Calculated properties

When hexagonal silicon(IV) oxide in No. 180 (pressurized to 5 GPa) is calculated with HSE, the calculated smallest valence-to-conduction band gap at the same k-point is 7.559 eV. Experiment gives SiO2 (P42/mnm) at ambient pressure an optical gap of 8.75 eV (single crystal, 290 K, optical absorption threshold). When a freestanding sheet of HfSSe (uniaxially strained by +1.6% along a shortest lattice vector) is calculated with GGA-PBEsol, the calculated smallest valence-to-conduction band gap at the same k-point is 1.415 eV. When tetragonal aurous bromide in No. 141 (pressurized to 2 GPa) is calculated with WC, the calculated smallest valence-to-conduction band gap at the same k-point is 1.635 eV. When wurtzite aluminium antimonide (biaxial ε_∥ = +1.5%, (0001) plane) is calculated with r²SCAN+D3(BJ), the calculated smallest valence-to-conduction band gap at the same k-point is 1.164 eV. Measurements on unstrained AlSb (phase not stated) find a smallest direct gap of 2.3 eV (0 K, at zone centre).